Computed values

intermetallic NiPt5Fe2 (space group I4/mmm, #139) by BLYP (remark: doubtful: it includes the strain energy of another functional's geometry) => E_f -0.14 eV atom⁻¹
nickel rhodium silicide (NiRh3Si8) (space group Pm-3m, #221) by DFT-r2SCAN => volumetric mass density 5.672 g/cm3, average nearest-neighbor distance ⟨d_NN⟩ 2.350 angstrom, cell length a 5.576 angstrom, avg. distance from Ni to its 8 NNs 2.318 angstrom, avg. distance from Rh to its 8 NNs 2.448 angstrom
zinc tin selenide (Zn2SnSe4) (space group P-42m, #111) by DFT-r2SCAN => harmonic mean of the directional hole effective masses 0.330 m_e
CaLuSe2 (space group R-3m) by DFT (LDA) => D(E) averaged from about 0.2 eV below to about 0.2 eV above E_F 0.355 states/eV per atom, Fermi-surface average of v_F 6.485 10⁵ m/s
Ga1 Na3 O8 P2 (space group C2/m, #12), in the unit cell of Na3InP2O8 by DFT-r2SCAN => min. optical phonon freq. at Γ (imag. as negative) 78.40 cm⁻¹, average high-frequency dielectric constant 2.615, static refractive index n(0) averaged over directions 1.617
Sc2SiGeSe6 (space group R3) by DFT (LDA) => mean atomic volume 23.2 Å3/atom
platinum lead bismuth oxide (PtPbBiO6) (space group P312, #149), +1.2% (0001) biaxial strain by DFT-PBEsol => min. optical phonon freq. at Γ (imag. as negative) 65.62 cm⁻¹
At2 Cl2 Cs2 Pb1 (space group I4/mmm, #139) by PET-MAD-S 1.6 (machine-learned potential) => bulk elastic modulus 14 GPa
monoclinic nickel tungsten oxide by TASK (remark: not the ground state) => largest local magnetic moment (spin contribution) 1.710 μ_B; vs lab value: ordered moment 2.25 μB (for Ni, by neutron diffraction, on a single crystal)
Pt1 S3 Se3 Sn2 (space group P3m1, #156) by r2SCAN+D3(BJ) => cell length a 3.702 angstrom, c-axis length 17.44 angstrom, volumetric mass density 6.141 g/cm3, average nearest-neighbor distance ⟨d_NN⟩ 2.562 angstrom, shortest center-to-vertex distance in the S coordination polyhedron 2.436 angstrom, longest S–neighbour distance in the first coordination sphere 2.585 angstrom
intermetallic HfNbCu (space group P4/nmm, #129) by PBEsol+DMFT => max. long-lived d moment (PM state) 0.120 μ_B, maximum instantaneous local moment of a d shell 1.734 μ_B, quasiparticle mass enhancement 1.054
HfTiZr6 (space group Cmmm) by DFT-HSE06 => D(E) averaged from about 0.2 eV below to about 0.2 eV above E_F 1.157 states/eV per atom
intermetallic Pd6AgAu3In2 (space group Cm, #8) by DFT-r2SCAN => mean atomic volume 16.5 Å3/atom
Cd2Zn3S3Te2 (space group R3m) by Stillinger-Weber (force field) => min. optical phonon freq. at Γ (imag. as negative) 39.28 cm⁻¹
L1₂-ordered Pt3Ag by SG4 (remark: without LO-TO splitting) => maximum zone-center phonon frequency (no LO-TO splitting) 208 cm⁻¹
C1 Pb2 Si5 (space group Cmm2, #35) by PET-OMat-S (machine-learned potential) => E_f 0.52 eV atom⁻¹